DFT results

InGa4N3As2 (space group R3m); PET-OMAD-S (machine-learned potential); formation energy per atom: -0.1 eV atom⁻¹
Sn2SiGeO8 (space group Pmmm); DFT-LDA (remark: doubtful: it includes the strain energy of another functional's geometry); formation energy per atom: -2.1 eV atom⁻¹
GaAl3P2As2 (space group R3m); GGA-PBEsol; formation energy per atom: -0.5 eV atom⁻¹
Nb2Mo4Co7 (space group R3m); MACE-MPA-0 (machine-learned potential); formation energy per atom: -0.1 eV atom⁻¹
NbSnS2Se2 (space group P3m1); r²SCAN (remark: doubtful: it includes the strain energy of another functional's geometry); formation energy per atom: -0.7 eV atom⁻¹
InTe (space group R3m); r2SCAN+D3(BJ) (remark: doubtful: it includes the strain energy of another functional's geometry); formation energy per atom: -0.4 eV atom⁻¹; vs experiment: InTe (I4/mcm): formation enthalpy -71.2 kJ/mol (298.15 K, direct synthesis in a calorimetric bomb)
BaSnP2O8 (space group P-3m1); GGA-PBEsol; formation energy per atom: -2.4 eV atom⁻¹
Y2Sc2GaN5 (space group R3m); GGA-PBEsol; formation energy per atom: -1.6 eV atom⁻¹
LiAlS2 (space group R3m); GGA-PBEsol; formation energy per atom: -1.1 eV atom⁻¹
PbAl2O4 (space group Ama2); GGA-PBE; formation energy per atom: -2.5 eV atom⁻¹
Sn3S2Se (space group P-3m1); MACE-MPA-0 (machine-learned potential); formation energy per atom: -0.4 eV atom⁻¹
TaNbAsP (space group Cm); r²SCAN (remark: doubtful: it includes the strain energy of another functional's geometry); formation energy per atom: -0.9 eV atom⁻¹
ZrGeO4 (space group P21212); GGA-PBE; formation energy per atom: -2.4 eV atom⁻¹
La2ScAlO6 (space group P4/mmm); r²SCAN (remark: doubtful: it includes the strain energy of another functional's geometry); formation energy per atom: -3.6 eV atom⁻¹
MnAs (space group Fm-3m); GGA-PBEsol; formation energy per atom: 0.0 eV atom⁻¹; vs experiment: MnAs (P63/mmc): formation enthalpy -56.91 kJ/mol (powder)
Hf2Nb2TaC5 (space group R3m); GGA-PBE (remark: doubtful: it includes the strain energy of another functional's geometry); formation energy per atom: -0.8 eV atom⁻¹
H12CuSnN2O6 (space group P-1); r²SCAN (remark: doubtful: it includes the strain energy of another functional's geometry); formation energy per atom: -0.9 eV atom⁻¹
CuAu-ordered GaAlN2 (space group P-4m2); SevenNet-0+D3(BJ) (machine-learned potential); formation energy per atom: -1.1 eV atom⁻¹
RbZn2AsS (space group I-4m2); GGA-PBE; formation energy per atom: -0.5 eV atom⁻¹
CdSnAl4O8 (space group F-43m); GGA-PBEsol (remark: doubtful: it includes the strain energy of another functional's geometry); formation energy per atom: -2.4 eV atom⁻¹
GeZrO3 (space group Amm2); r²SCAN (remark: doubtful: it includes the strain energy of another functional's geometry); formation energy per atom: -2.5 eV atom⁻¹
LaHfNO2 (space group Pmma); MS2 (remark: doubtful: it includes the strain energy of another functional's geometry); formation energy per atom: -2.9 eV atom⁻¹
Pd2Ni2SiGe3 (space group Pm); TPSS (remark: doubtful: it includes the strain energy of another functional's geometry); formation energy per atom: -0.4 eV atom⁻¹
Gd2Rh3Ga9 (space group Cmcm); PBE+U; formation energy per atom: -0.7 eV atom⁻¹